{"compound": "ZnAl2S4", "space_group": "Fd-3m", "method": "DFT-r2SCAN", "net magnetic moment [μB per atom]": 0.0}
{"compound": "Fe₃Ga₂(0001) surface", "space_group": "No. 166", "method": "DFT-r2SCAN", "surface energy [J/m²]": 1.4}
{"compound": "BaCu6Al5", "space_group": "I-42d", "method": "DFT-r2SCAN", "formation energy [eV per atom]": -0.3}
{"compound": "Co2ScAl3O8", "space_group": "R-3m", "system": "neutral O vacancy, O-rich", "method": "r²SCAN+U", "formation energy [eV]": 6.5}
{"compound": "La₂ThV₂N₆", "space_group": "No. 139", "method": "DFT-PBEsol", "shear modulus [GPa]": 96, "Young's modulus [GPa]": 248}
{"compound": "Nd₄Te₃", "space_group": "No. 220", "method": "r²SCAN+rVV10", "density [g/cm³]": 7.71, "energy above competing phases [meV/atom]": 12, "states at Fermi level [per eV per atom]": 0.24}
{"compound": "chalcopyrite silver gallium selenide", "method": "DFT-HSE06", "theoretical least direct gap [eV]": 1.40, "experiment": "band gap 1.7 eV (optical absorption edge)"}
{"compound": "Hf3ReOs2N", "space_group": "Fd-3m", "system": "(111) surface", "method": "DFT-r2SCAN", "surface energy [J/m²]": 2.7}
{"compound": "TiV2W", "space_group": "Fm-3m", "system": "face: (1 1 0)", "method": "DFT-r2SCAN", "surface energy of the lowest termination of (110) [J/m²]": 2.32}
{"compound": "CaMgMo₆Se₈", "space_group": "No. 2", "method": "DFT-r2SCAN", "formation energy [eV per atom]": -0.9}
{"compound": "RbNaLiTlF₆", "space_group": "No. 4", "method": "DFT-r2SCAN", "density [g/cm³]": 5.08, "energy above competing phases [meV/atom]": 53, "cohesive energy [eV/atom]": 3.71}
{"compound": "Cs2Mg25Te26", "space_group": "P-4m2", "method": "DFT-HSE06", "theoretical least direct gap [eV]": 2.43}
{"compound": "HfSn₂O₆(103) surface", "space_group": "No. 47", "method": "DFT-r2SCAN", "surface energy [J/m²]": 1.5}
{"compound": "Li11Ti5O16", "space_group": "P-1", "method": "DFT-r2SCAN", "remark": "the magnetic order is undecided", "net magnetic moment [μB per atom]": 0.0}
{"compound": "ScFe₂Rh₄Hg₂H", "space_group": "No. 139", "method": "DFT-r2SCAN", "volume [Å³ per atom]": 15}
{"compound": "CoTaO₄", "space_group": "No. 109", "method": "DFT-HSE06", "theoretical least direct gap [eV]": 3.57}